{"compound": "KLaHf2O6", "space_group": "#123", "method": "DD-r²SCANH", "theoretical min. direct gap [eV]": 6.091}
{"compound": "4H-Ag", "system": "uniaxial [11-20] strain of +2.4%", "method": "MACE-MPA-0 (machine-learned potential)", "strain-induced change in total energy [meV atom⁻¹]": 1.947, "uniaxial stress (tension positive) [GPa]": 1.312}
{"compound": "antiferroelectric KCN", "method": "PET-OMAD-S (machine-learned potential)", "cell volume per atom [Å3/atom]": 22.1}
{"compound": "Mn2CoGe", "space_group": "#216", "system": "(001) plane strained biaxially by -1%", "method": "DFT-PBEsol", "lowest ω_opt(Γ) (< 0 if imaginary) [1/cm]": 215.5}
{"compound": "RuCuP", "space_group": "#216", "method": "SevenNet-l3i5 (machine-learned potential)", "aggregate compressional wave velocity VP [km/s]": 4.837, "transverse wave speed cT in a polycrystalline solid [km/s]": 1.663, "Debye temperature derived from elastic moduli [K]": 237.0}
{"compound": "TiNb2Cr", "space_group": "#123", "method": "MACE-MPA-0 (machine-learned potential)", "remark": "doubtful: the cell is unstable against strain in DFT", "C44 [GPa]": 1.69, "Voigt-Reuss-Hill Poisson ratio ν_VRH": 0.446, "aggregate compressional wave velocity VP [km/s]": 4.898, "transverse wave speed cT in a polycrystalline solid [km/s]": 1.536, "Debye temperature derived from elastic moduli [K]": 205.3}
{"compound": "Ca2MgNSb", "space_group": "#123", "method": "DFT (LDA)", "remark": "without LO-TO splitting", "highest Γ-point phonon frequency [1/cm]": 473}
{"compound": "BaS3", "space_group": "#41", "method": "PBEsol+D3(BJ)", "lowest ω_opt(Γ) (< 0 if imaginary) [1/cm]": 48.49}
{"compound": "LaScCu2O2Te2", "space_group": "#99", "method": "DFT-HSE06", "theoretical bandgap [eV]": 1.08}
{"compound": "MgAl4As4Se", "space_group": "#160", "method": "optB88-vdW", "remark": "doubtful: it includes the strain energy of another functional's geometry", "enthalpy of formation [eV per atom]": -0.71}
{"compound": "HgZn3S2Se2", "space_group": "#156", "method": "M11-L", "effective mass of electrons [m0]": 0.14}
{"compound": "InB3P4", "space_group": "#115", "method": "MACE-MPA-0 (machine-learned potential)", "enthalpy of formation [eV per atom]": -0.16}
{"compound": "InAuI2", "space_group": "#12", "system": "uniaxial [100] strain of +1%", "method": "MACE-MPA-0 (machine-learned potential)", "cell volume per atom [Å3/atom]": 42.2}
{"compound": "Ga2AlBN4", "space_group": "#111", "system": "+1.5% (001) biaxial strain, out-of-plane dimension fixed", "method": "PBEsol+D3", "theoretical bandgap [eV]": 2.59}
{"compound": "Li3CoO4", "space_group": "#65", "method": "DFT-HSE06", "remark": "not the ground state", "cell volume per atom [Å3/atom]": 8.0}
{"compound": "Sr5CaAg4Hg2", "space_group": "C2/m", "method": "DFT-PBEsol", "Debye temperature derived from elastic moduli [K]": 170.2}
{"compound": "RbLiZnS2", "space_group": "#119", "method": "DFT-r2SCAN", "theoretical bandgap [eV]": 3.15}
{"compound": "Si2GeGa", "space_group": "#8", "method": "DFT-PBEsol", "cell volume per atom [Å3/atom]": 18.7}
{"compound": "Ca2ZnSn", "space_group": "#123", "method": "PET-OMat-S (machine-learned potential)", "C44 [GPa]": 32.79, "Voigt-Reuss-Hill Poisson ratio ν_VRH": 0.204, "aggregate compressional wave velocity VP [km/s]": 4.074, "transverse wave speed cT in a polycrystalline solid [km/s]": 2.484, "Debye temperature derived from elastic moduli [K]": 272.4}
{"compound": "Ir3Cu", "space_group": "#166", "method": "DFT-HSE06", "remark": "doubtful: it includes the strain energy of another functional's geometry", "enthalpy of formation [eV per atom]": 0.07}
{"compound": "Cs4AuAgAs2", "space_group": "#12", "method": "DFT-PBEsol", "direction-averaged hole mass mh (harmonic mean) [m0]": 0.907, "Hill shear modulus [GPa]": 6.80, "E_Hill [GPa]": 18.16, "Voigt-Reuss-Hill Poisson ratio ν_VRH": 0.335, "aggregate compressional wave velocity VP [km/s]": 2.161}
{"compound": "zinc-blende BeS", "space_group": "F-43m", "system": "+3% biaxial strain in the (001) plane", "method": "DD-r²SCANH", "theoretical min. direct gap [eV]": 7.203}
{"compound": "NaPt2Se3", "space_group": "#166", "method": "DFT-PBEsol", "Debye temperature derived from elastic moduli [K]": 156.3}
{"compound": "Ga2InB2P5", "space_group": "Cm", "method": "MACE-MPA-0 (machine-learned potential)", "lowest ω_opt(Γ) (< 0 if imaginary) [1/cm]": 66.52}
{"compound": "MgCu2SiSeTe3", "space_group": "#8", "system": "(001) plane strained biaxially by +2.25%", "method": "DFT-HSE06", "a [Å]": 8.719, "b-axis length [Å]": 8.760, "c [Å]": 7.078, "ρ [g cm⁻³]": 4.945, "avg. NN distance rNN [Å]": 2.481, "minimum distance from Se to its nearest neighbors [Å]": 2.324}
{"compound": "LaNbO4", "space_group": "I41/a", "system": "+1.6% biaxial strain in the (001) plane, other dimensions held", "observed": "unstrained LaNbO4 (monoclinic fergusonite, C2/c): highest zone-centre phonon 803.4 cm⁻¹ (powder, 300 K, Raman spectroscopy)", "method": "DFT-r2SCAN", "remark": "without LO-TO splitting", "highest Γ-point phonon frequency [1/cm]": 796}
{"compound": "cubic perovskite BaNbO3", "space_group": "Pm-3m", "method": "PBEsol+DMFT", "maximum dynamically screened moment of a d shell in the paramagnetic state [μ_B]": 0.206, "highest instantaneous on-site magnetic moment of the d electrons [μ_B]": 1.488, "quasiparticle mass enhancement": 1.243}
{"compound": "Rb4ZnSb2", "space_group": "R-3m", "method": "rMGGAC", "theoretical bandgap [eV]": 1.74}
{"compound": "MgGeO3", "space_group": "R32", "method": "TASK", "remark": "doubtful", "direction-averaged hole mass mh (harmonic mean) [m0]": 2.798}
{"compound": "Nb6Cr", "space_group": "#12", "system": "uniaxial [100] strain of -1%", "method": "DFT-PBEsol", "lowest ω_opt(Γ) (< 0 if imaginary) [1/cm]": 98.23}
{"compound": "LiAgAl2S4", "space_group": "I-4", "method": "DFT (LDA)", "direction-averaged hole mass mh (harmonic mean) [m0]": 1.583}
{"compound": "AgAlO2", "space_group": "P63/mmc", "system": "+1% biaxial strain in the (0001) plane", "method": "DFT-HSE06", "theoretical min. direct gap [eV]": 4.179}